Zn3InAlO6 in R3m | PBE | E_f -1.82 eV per atom
Sc2CuS3Se in P-6m2 | PBEsol | net spin moment 0.00 Bohr magnetons per atom
ordered In0.5Ga0.5P in P3m1, -3% axial strain along [1-100] at fixed cross-section | PBEsol | computed lowest direct band-gap energy E_dir 0.526 eV; vs experimental value: unstrained In0.5Ga0.5P (alloy, F-43m): band gap = 1.98 eV
Ni3Sn2Bi2 in C2/m, (001)-plane biaxial strain: +4.5% | r²SCAN (remark: doubtful: the cell's symmetry or starting geometry may have kept it from a lower structure) | lattice constant c 5.329 Å | calculated density 9.747 g/cm³ | average nearest-neighbor distance ⟨dNN⟩ 2.695 Å | min. Sn–1NN distance 2.686 Å | d_max from Sn to its first coordination shell 2.780 Å | strain along the (001) plane normal -4.049 %
ScAlO3 in R3m | PBE (remark: without LO-TO splitting) | highest-frequency Γ mode without LO–TO splitting 658 1/cm
WSSe in P-6m2 | PBE+D3(BJ) | unit-cell parameter a 3.214 Å | lattice constant c 12.47 Å | calculated density 8.783 g/cm³ | average nearest-neighbor distance ⟨dNN⟩ 2.472 Å
Al2NP in P3m1, (0001)-plane biaxial strain: +1.5% | PBE | unit-cell parameter a 3.545 Å | lattice constant c 5.757 Å | calculated density 2.622 g/cm³ | average nearest-neighbor distance ⟨dNN⟩ 2.050 Å | min. N–1NN distance 1.912 Å | d_max from N to its first coordination shell 2.100 Å
TaC in P63/mmc, at 3 GPa | PW91 (remark: doubtful: it includes the strain energy of another functional's geometry) | ΔH relative to the NaCl-type structure 194.2 meV per atom
ice VIII (H2O) in I41/amd, (001)-plane biaxial strain: -1% | HSE06@PBE | computed band-gap energy 7.34 eV; vs experimental value: unstrained H2O (ice, P63/mmc): optical gap = 7.4 eV (ultraviolet absorption edge)
CaLa2SnO6 in P21/c | MACE-MPA-0 (machine-learned potential) | V/N 14.6 Å³ per atom
ordered W0.75Mo0.25Se2 in Imm2, (001)-plane biaxial strain: -0.5% | GFN1-xTB (tight binding) (remark: doubtful) | electron effective mass 0.69 m0
ordered W0.25Mo0.75S0.75Se1.25 in P3m1 | PBE+D3(BJ) | unit-cell parameter a 3.227 Å | lattice constant c 24.95 Å | calculated density 7.104 g/cm³ | average nearest-neighbor distance ⟨dNN⟩ 2.477 Å | min. Mo–1NN distance 2.409 Å | d_max from Mo to its first coordination shell 2.524 Å
SrCaTa2O6 in Imm2 | LDA | V/N 12.3 Å³ per atom
alpha-AlAsO4 | SevenNet-l3i5 (machine-learned potential) | V/N 14.5 Å³ per atom; vs experimental value: volume = 13.68 Å³/atom (diffraction)
FeCo9 in P-6m2 | revPBE | net spin moment 1.70 Bohr magnetons per atom
In4BN3As2 in R3m | PBE | V/N 18.9 Å³ per atom
ScLaInAlO6 in R3 | SevenNet-l3i5 (machine-learned potential) | G_VRH 71.38 GPa | Hill-averaged Young's modulus 184.7 GPa | single-crystal elastic constant C11 283.7 GPa | single-crystal elastic constant C12 131.9 GPa | single-crystal elastic constant C13 84.43 GPa | single-crystal elastic constant C33 207.0 GPa
Li8TiO6 in P63cm | PET-MAD-S 1.6 (machine-learned potential) | bulk modulus K 81 GPa
ordered Bi2S0.5Se0.5Te2 in C2/m | HSE06 | computed band-gap energy 0.43 eV
Mg2CaHgSe4 in R3m | SevenNet-l3i5 (machine-learned potential) | V/N 23.4 Å³ per atom
PbO, sheet | PBE | ionisation energy 4.70 eV
Rb5Cl3Br2 in Immm | PET-OMat-S (machine-learned potential) | V/N 39.9 Å³ per atom
VCl3 in R-3, +1.5% biaxial strain in the (0001) plane, other dimensions held | rVV10 (remark: not the ground state) | average nearest-neighbor distance ⟨dNN⟩ 2.401 Å | min. Cl–1NN distance 2.401 Å | d_max from Cl to its first coordination shell 2.403 Å
WMoRu6 in P-6m2, +1% biaxial strain in the (0001) plane | PBEsol | V/N 14.0 Å³ per atom
MoSiO4 in Cmmm | SevenNet-0 (machine-learned potential) | Debye temperature from elastic constants 610.8 K
RbLuF4 in R-3m | PET-MAD-S 1.6 (machine-learned potential) | G_VRH 27.55 GPa | Hill-averaged Young's modulus 71.55 GPa | single-crystal elastic constant C11 100.2 GPa | single-crystal elastic constant C12 54.06 GPa | single-crystal elastic constant C13 34.38 GPa | single-crystal elastic constant C33 90.98 GPa
delta-CsPbI3 in Pnma | PBEsol | V/N 43.7 Å³ per atom; vs experimental value: volume = 47.46 Å³/atom (295 K, diffraction)
ordered In0.5Ga0.5Sb in P3m1, (10-10)-plane biaxial strain: -2.4% | LDA | computed band-gap energy 0.00 eV; vs experimental value: unstrained In0.5Ga0.5Sb (alloy, F-43m): band gap = 0.43 eV
Fe4S3Te in P4mm, +3% biaxial strain in the (001) plane | vdW-DF (remark: doubtful) | near-Fermi-level density of states (DOS, window half-width ≈ 0.2 eV) 0.609 states/eV per atom
LiPS3 in C2/m, +2% uniaxial strain along [010], other dimensions held | PBE | average nearest-neighbor distance ⟨dNN⟩ 2.151 Å | min. P–1NN distance 1.997 Å | d_max from P to its first coordination shell 2.157 Å
ScBP2 in C2/m | PET-MAD-S 1.6 (machine-learned potential) | bulk modulus K 104 GPa
ordered InSe0.75S0.25, 2D sheet, biaxially strained in plane by +2.4% | PBE (remark: doubtful) | hole conductivity effective mass (directional harmonic mean) 2.170 m0